formula & symmetry & case & method & remark & highest zone-center phonon frequency [cm⁻¹] & experiment \\
\hline
CaMn2P2 & P-3m1 & - & SevenNet-l3i5 (machine-learned potential) & without LO-TO splitting & 355 & - \\
Pb3S4Sn & R-3m, #166 & - & DFT (PBEsol) & without LO-TO splitting & 233 & - \\
Ca2LaMg3 & P4/mmm, #123 & - & DFT (PBEsol) & without LO-TO splitting & 208 & - \\
AlGaI8Li2 & C2, #5 & +1.5% axial strain in the [001] direction & r2SCAN meta-GGA & without LO-TO splitting & 340 & - \\
AgCdLiSe3SiTe & P1, #1 & - & MACE-MPA-0 (machine-learned potential) & without LO-TO splitting & 362 & - \\
Ge4Sn2S4TeSe & Cm & -1.5% biaxial strain in the (001) plane, other dimensions held & PET-MAD-S 1.6 (machine-learned potential) & doubtful: it relaxed to a cell whose proportions differ from the given one's by over 8%; without LO-TO splitting & 274 & - \\
NbPt2W & Pmmm, #47 & - & DFT (PBEsol) & without LO-TO splitting & 228 & - \\
LaPtSbO6 & P312 & -1.6% biaxial strain in the (0001) plane & r2SCAN meta-GGA & without LO-TO splitting & 687 & - \\
scheelite-type CaMoO4 & I4_1/a, #88 & +0.5% (110) biaxial strain & MACE-MPA-0 (machine-learned potential) & without LO-TO splitting & 835 & unstrained CaMoO4 (scheelite, I41/a): highest zone-centre phonon = 880 cm⁻¹ (powder, Raman) \\
RbK4AuBi2 & R-3m & - & MACE-MPA-0+D3(BJ) (machine-learned potential) & without LO-TO splitting & 148 & - \\
LuMoO4Br & P-1 & - & HSE06 hybrid DFT & without LO-TO splitting & 990 & - \\
TiPb & Cmcm & - & PET-MAD-S 1.6 (machine-learned potential) & without LO-TO splitting & 229 & - \\